low quartz (silica) by DD-PBE0 -> calculated smallest valence-to-conduction band gap at the same k-point 10.35 eV [experiment: SiO2 (P42/mnm): optical gap 8.75 eV (single crystal, 290 K, optical absorption threshold)]
RbCaAuS2 (Cmme) by MACE-MPA-0 (machine-learned potential) -> formation energy per atom -1.23 eV/atom
Cd4SSe2Te (Amm2) by rev-vdW-DF2 (remark: doubtful: it includes the strain energy of another functional's geometry) -> formation energy per atom -0.52 eV/atom
AgAlP2Se5S (P1) by HSE06+D3 -> calculated electronic band gap 2.33 eV
Ba4PCl5 (Immm) by N12 -> mean electronic dielectric constant ε∞ 3.544, zero-frequency electronic refractive index (directional average) 1.883
Mg4PAsI2 (P2/m) by HISS+SOC -> cell volume per atom 24.2 Å^3/atom
In4S2Te3Se (P1), +1% biaxial strain parallel to (010) by WC -> calculated electronic band gap 0.91 eV
MgPO3 (R-3) by PBEsol -> cell volume per atom 9.4 Å^3/atom